Within HISS, C5H5NTe3 [P-1] (+2.4% isotropic strain within the (001) plane) is found to have a theoretical Eg (direct) of 1.141 eV.
Ga3In2P4As [Cm] (under uniaxial strain of -2% in the [100] direction) was studied in hybrid DFT (HSE06), where its theoretical Eg (direct) equals 1.772 eV, its ΔE vs. the undeformed cell equals 4.067 meV per atom and its axial stress under uniaxial loading (tensile positive) equals -2.745 GPa.
Within r2SCANh, LaSiO [R-3m] is found to have a theoretical Eg (direct) of 1.299 eV.
C3HClS3 [P21/c] was studied in r2SCAN+D3(BJ), where its theoretical Eg (direct) equals 2.427 eV.
Measurements on unstrained AlAs (zincblende, F-43m) find a smallest direct gap of 3.02 eV (300 K, earlier measurement quoted from literature). wurtzite aluminum arsenide (under uniaxial strain of -1% in the [0001] direction) was studied in GW (G0W0@PBE), where its theoretical Eg (direct) equals 2.366 eV.
Within MN15-L, ScMgNaI6 [P312] is found to have a theoretical Eg (direct) of 2.967 eV.
Within hybrid DFT (HSE06), Ga2B3N5 [Cm] (+1.5% isotropic strain within the (010) plane) is found to have a theoretical Eg (direct) of 4.951 eV, a ΔE vs. the undeformed cell of 7.439 meV per atom and a mean in-plane stress σ∥ (positive = tensile) of 10.53 GPa.
C4Br2F6Te [C2/c] (on the lattice of C4Cl2F6Te) was studied in rVV10, where its theoretical Eg (direct) equals 2.216 eV.
HfTiO4 [Pm] was studied in LDA (VWN), where its theoretical Eg (direct) equals 2.538 eV.
Within r2SCANh, MgNa2SnS4 [P-42m] (on the lattice of MgAg2SnS4) is found to have a theoretical Eg (direct) of 2.985 eV.
Within TPSSh, Hg2ZnS2Se [Cmc21] is found to have a theoretical Eg (direct) of 0.887 eV.
Within DSH, CO2 [Pa-3] (-1.5% uniaxial strain along [110]) is found to have a theoretical Eg (direct) of 12.28 eV.
Mg2Zn2S3Se [Cmm2] was studied in hybrid DFT (HSE06), where its theoretical Eg (direct) equals 3.432 eV.
Experimentally, unstrained ZnCu2SiTe4 (tetragonal, I-42m) has a band gap of 1.47 eV. stannite-type ZnCu2SiTe4 (-1.5% isotropic strain within the (110) plane) was studied in DFT (LDA) (remark: doubtful: the gap is so narrow that the bands may be crossed or inverted), where its theoretical Eg (direct) equals 0.133 eV.
Within vdW-DF2, AlSr3O4F [I4/mcm] is found to have a theoretical Eg (direct) of 4.768 eV.
Ga5Al3P8 [Amm2] (-3% uniaxial strain along [001]) was studied in GLLB-SC, where its theoretical Eg (direct) equals 2.265 eV.
Hg2Cd2MgSe5 [I-4m2] (+0.8% isotropic strain within the (001) plane) was studied in revM11 (remark: doubtful: the k-mesh, or the interpolation on it, may be too coarse), where its theoretical Eg (direct) equals 6.113 eV.
Within r2SCANh, AlIn3NAs3 [P3m1] is found to have a theoretical Eg (direct) of 0.240 eV.
methylammonium hexafluorosilicate [C2/c] (P = 3 GPa) was studied in DD-RSH-CAM, where its theoretical Eg (direct) equals 13.60 eV.
Within DFT (r2SCAN), Ag3AsS3Te [R3m] is found to have a theoretical Eg (direct) of 0.804 eV.
Experiment gives SrAl2O4 (P21) an optical gap of 6.5 eV (onset of fundamental absorption in VUV spectra). Within hybrid DFT (HSE06), SrAl2O4 [P21] is found to have a theoretical Eg (direct) of 6.046 eV and a 50th-percentile optical transition energy of 13.04 eV.
Within DD-RSH-CAM, Al6N5As [R3] (+0.5% isotropic strain within the (0001) plane) is found to have a theoretical Eg (direct) of 3.433 eV.
Within DFT (LDA), PtSrI6 [R-3m] (remark: doubtful: the gap is so narrow that the bands may be crossed or inverted) is found to have a theoretical Eg (direct) of 0.137 eV.
AgRb5O2Te [P4/mmm] was studied in hybrid DFT (HSE06), where its theoretical Eg (direct) equals 2.429 eV.
Nb2SrCa3O9 [P-3m1] was studied in hybrid DFT (HSE06), where its theoretical Eg (direct) equals 4.471 eV.
Ca2Al2S5 [P-3m1] (on the lattice of Ca2Al2Se5) was studied in HSE06+D3, where its theoretical Eg (direct) equals 2.260 eV, its stiffness matrix element C11 equals 66.05 GPa, its stiffness matrix element C12 equals 17.45 GPa, its stiffness matrix element C13 equals -5.14 GPa, its stiffness matrix element C33 equals -10.00 GPa and its stiffness matrix element C44 equals 3.59 GPa.
C14H10N4O4 [P-1] (at 1.5 GPa) was studied in DSH, where its theoretical Eg (direct) equals 6.378 eV.
Within hybrid DFT (HSE06), Sr4GeSeCl2 [P2/m] is found to have a theoretical Eg (direct) of 0.462 eV and a 50th-percentile optical transition energy of 3.272 eV.
Within r2SCAN0, Li5PSe [P4/mmm] (keeping the Li5PS lattice) is found to have a theoretical Eg (direct) of 3.759 eV.
Within evGW0@r2SCAN, Ga8TeSe4S3 [P3m1] (-1.6% isotropic strain within the (0001) plane) is found to have a theoretical Eg (direct) of 1.543 eV.
CuRb4CsSb2 [R-3m] (+0.75% shear deformation between [0001] and [1-100]) was studied in DFT (r2SCAN), where its theoretical Eg (direct) equals 1.524 eV.
In experiments on FeBr3 (R-3) at ambient pressure, the ordered moment is 4.9 μB (single crystal, for Fe, 4.8 K, single-crystal neutron diffraction). Within HISS, ferric bromide [R-3] (P = 1 GPa) is found to have a theoretical Eg (direct) of 3.102 eV and a maximum spin magnetic moment on a single atom of 4.141 μ_B.